DFT results

| crystal | symmetry | case | experiment | theory | remark | result |
|---|---|---|---|---|---|---|
| Ba1 O6 Sn1 Ti2 | Pmm2 | - | - | r2SCAN meta-GGA | doubtful | harmonic average of the effective mass of holes over crystal directions 0.999 mₑ |
| La4 P3 Sb1 | Pm-3m | - | - | DFT (PBE) | doubtful | Voigt–Reuss–Hill shear modulus 40.03 GPa; E_Hill 100.0 GPa; c11 152.2 GPa; c12 23.65 GPa; c44 28.87 GPa; polycrystalline Poisson's ratio ν (Hill average) 0.249 |
| NbV6Fe6C8 | P6/m | - | - | DFT (PBE) | - | volume per atom 10 Å3/atom |
| rutile HfO2 | - | uniaxially strained by +3.6% along [100] | unstrained HfO2 (P21/c): volume = 11.53 Å³/atom (diffraction) | PET-OMAD-S+D3(BJ) (machine-learned potential) | - | volume per atom 12 Å3/atom |
| SnPtS4 | C2/m | - | - | PBE+D3(BJ) | - | shortest S nearest-neighbour distance 2.393 Å; maximum first-shell S–neighbour separation r_max 2.573 Å |
| Gd1 Ru2 | Fd-3m | ε_biax = +2.4% in the (001) plane | - | LAK | doubtful | DOS within ~0.2 eV of E_F 0.703 states/eV per atom; spin polarisation near the Fermi level 33.34 %; highest spin moment of any atom 6.938 Bohr magnetons |
| Al2 Se1 Te1 | R3m | - | - | PBE+D3(BJ) | doubtful | electron effective mass m* 0.39 mₑ |
| Al4 C5 Hf1 Zr1 | R3m | - | - | DFT (PBEsol) | - | volume per atom 12 Å3/atom |
| Hf1 N2 V1 | P4/mmm | FM state | - | r2SCAN+rVV10 | doubtful | highest spin moment of any atom 1.785 Bohr magnetons |
| F1 Mn7 Na1 O7 | P3m1 | - | - | r2SCAN meta-GGA | not the ground state | total magnetic moment per atom 2.2 μ_B/atom |
| Al4HfTiC5 | R3m | - | - | MACE-MPA-0 (machine-learned potential) | - | volume per atom 12 Å3/atom |
| N2 Nb1 Ti1 | P4/mmm | ε_biax = -2.4% in the (001) plane | - | r2SCAN+rVV10 | - | DOS within ~0.2 eV of E_F 0.419 states/eV per atom; Fermi velocity averaged over the Fermi surface 8.168 10⁵ m/s |
| FeB-type HfSi | - | - | volume = 16.97 Å³/atom (diffraction) | r2SCAN meta-GGA | - | volume per atom 17 Å3/atom |
| Al1 N2 Y1 | I4_1/amd | P = 9 GPa | - | DFT (PBE) | - | lattice parameter along the a axis 4.638 Å; unit cell dimension c 8.523 Å; density ρ 5.212 g/cm^3; nearest-neighbor distance averaged over all atoms 2.033 Å; Y-site bond length averaged over the 6 nearest neighbours 2.328 Å |
| S1 Se1 Zr1 | P3m1 | uniaxially strained by +2.4% along [11-20], zero transverse strain | S1 Se1 Zr1 (P-3m1): band gap = 1.46 eV (single crystal, n-type, approximate) | r2SCAN meta-GGA | - | computed electronic band gap 0.8 eV |
| Ag4 In6 K1 | P-6m2 | - | - | PET-OMAD-S (machine-learned potential) | without LO-TO splitting | maximum zone-center phonon frequency (no LO-TO splitting) 150 cm⁻¹ |